formula; symmetry; system; method; remark; result; expt.
HfV3Si3Ge; Pm, #6; -; PET-OMat-S (machine-learned potential); -; bulk modulus 157 GPa; -
LiNbO3-type InFeO3; R3c; -; r2SCAN; not the ground state; energy of formation -1.70 eV per atom; -
K4CdP2; R-3m, #166; +2% uniaxial strain along [0001]; HSE06@PBE; -; calculated smallest direct gap 1.701 eV; -
SiSn; R-3m, #166; -; SevenNet-l3i5 (machine-learned potential); -; volume 27.5 Å³ per atom; -
Pb4SSe3; P4/mmm, #123; -; PBEsol; without LO-TO splitting; top optical phonon 172 cm⁻¹; -
InAgF2Cl2; P4mm, #99; at 2 GPa; PBE+D3(BJ); -; change in volume -6.281 %; -
bcc Au; -; -; LDA; -; "density of states within about 0.2 eV of the Fermi level 0.280 states/eV per atom; mean Fermi velocity 14.12 10⁵ m/s; elastic constant C11 184.2 GPa; elastic constant C12 195.6 GPa; elastic constant C44 78.67 GPa"; -
PbBr2; P42/mnm, #136; -; r2SCAN; -; "density 5.263 g/cm³; mean distance to the nearest neighbour 3.030 Å; lattice constant a 7.116 Å; lattice constant c 4.574 Å; mean distance from the Pb site to its 6 nearest neighbours 3.036 Å"; PbBr2 (Pnma): density 6.66 g/cm³ (298 K)
InB4N5; R3m, #160; -; optB88-vdW; -; volume 7.8 Å³ per atom; -
HfTi2NbO8; Cmmm, #65; -; CHGNet 0.3.0 (machine-learned potential); -; "shear modulus (Hill average) 64.77 GPa; Young's modulus (Hill average) 173.6 GPa; Poisson's ratio (Hill average) 0.340; longitudinal speed of sound in a polycrystal 6.733 km/s; transverse speed of sound in a polycrystal 3.315 km/s; elastic Debye temperature 489.2 K"; -
MnCoPb; F-43m, #216; -; MACE-MPA-0 (machine-learned potential); -; lowest optical phonon at the zone centre (negative if imaginary) 112.1 cm⁻¹; -
cubic SrTiO3; Pm-3m, #221; +1% biaxial strain in the (111) plane; RPBE; -; "energy relative to the unstrained cell 2.575 meV/atom; mean in-plane stress, positive in tension 3.288 GPa"; -
Pb2RuSnO6; I4/m, #87; -; r2SCAN; doubtful: it includes the strain energy of another functional's geometry; energy of formation -1.38 eV per atom; -
4H-Si; P63/mmc; +2% biaxial strain in the (11-20) plane; PBEsol; -; "energy relative to the unstrained cell 10.17 meV/atom; mean in-plane stress, positive in tension 3.982 GPa"; -
Cd2SrIrO6; Fm-3m, #225; -; MACE-MPA-0 (machine-learned potential); -; energy of formation -1.09 eV per atom; -
montroydite (HgO); Pnma, #62; -; PBE+D3(BJ); without LO-TO splitting; top optical phonon 558 cm⁻¹; -
Zn7SeSTe5; Cm, #8; -; WC; -; mean electron mass 0.10 electron masses; -
CrMnO4; Cmmm, #65; -2.25% uniaxial strain along [100], other dimensions held; PBEsol; -; "mean distance to the nearest neighbour 1.856 Å; shortest distance from O to its first shell of neighbours 1.843 Å; longest distance from O to its first shell of neighbours 1.890 Å"; -
Ni3Fe; I4/mmm, #139; +1.5% uniaxial strain along [110]; EAM (force field); -; volume 10.5 Å³ per atom; unstrained Ni3Fe (Pm-3m): volume 11.14 Å³/atom (diffraction)
Ga2AlP2Sb; I-4m2, #119; -; PET-MAD-S 1.6 (machine-learned potential); without LO-TO splitting; top optical phonon 413 cm⁻¹; -
Pt3PdGe2Si2; Pm, #6; at 2 GPa; r2SCAN; -; density of states within about 0.2 eV of the Fermi level 0.241 states/eV per atom; -
MgSiO3; R3c; -; PBE; -; "hole mass (harmonic mean over directions) 1.825 m_e; shear modulus (Hill average) 137.6 GPa; Young's modulus (Hill average) 339.8 GPa; elastic constant C11 445.7 GPa; elastic constant C12 148.1 GPa"; "MgSiO3 (perovskite, Pnma): shear modulus 184.2 GPa (298 K, Voigt-Reuss-Hill average); MgSiO3 (phase not stated): Young's modulus 90 GPa (ceramic)"
V6PtPd; P4/mmm; +1% biaxial strain in the (001) plane; PBE; -; "lattice constant a 4.200 Å; lattice constant c 6.342 Å; density 9.011 g/cm³; mean distance to the nearest neighbour 2.631 Å; shortest distance from Pd to its first shell of neighbours 2.631 Å; longest distance from Pd to its first shell of neighbours 3.171 Å"; -
Ta2NbN3; P-6; -; SevenNet-l3i5 (machine-learned potential); -; elastic constant C44 159.9 GPa; -
WMoNi5Ir; Amm2, #38; -; SCAN; -; density of states within about 0.2 eV of the Fermi level 0.714 states/eV per atom; -
Pb4SSeTe2; P2/m, #10; -; PET-MAD-S 1.6 (machine-learned potential); -; energy of formation -0.59 eV per atom; -
MgHgTe10; C2/m; at 1 GPa; optB88-vdW; -; density of states within about 0.4 eV of the Fermi level 0.341 states/eV per atom; -
GaP; R-3m, #166; -0.5% biaxial strain in the (11-20) plane; r2SCAN; -; static permittivity 12.1; unstrained GaP (zincblende, F-43m): static permittivity 11.1 (298 K)
FeNi5O6; C2/m, #12; +2% biaxial strain in the (001) plane; SevenNet-0 (machine-learned potential); not the ground state; volume 9.8 Å³ per atom; -
δ-MoN; P63mc, #186; -0.75% biaxial strain in the (0001) plane; r2SCAN; -; strain normal to the (0001) plane 0.451 %; -
RbNiSbO4; R-3, #148; -; r2SCAN; -; largest spin moment on one atom 1.680 μB; -
Cd5Se4Te; C2/m, #12; at 0.5 GPa; r2SCAN; -; calculated band gap 0.00 eV; CdSe0.8Te0.2 (alloy, P63mc): band gap 1.56 eV (film, optical absorption)